Crystal; Space group; Case; Method; Calculated direct gap E_g,dir [eV]; observed
tetragonal LiCuIn₂Se₄; #82; -; HSE06; 1.403; LiCuIn2Se4 (alloy, I-42d): band gap = 1.5 eV
cubic lead(II) zirconate; #221; -; PBE; 2.414; -
orthorhombic HfZr₂TiO₈; #21; +1.5% shear deformation between [010] and [100]; rev-vdW-DF2; 2.903; -
cubic BaTiO3; Pm-3m; +1.6% biaxial strain in the (001) plane, other dimensions held; PBEsol; 1.824; unstrained BaTiO3 (Pm-3m): band gap = 3.41 eV (thermal gap from high-temperature equilibrium conductivity (above 600 C), conductivity minimum vs PO2)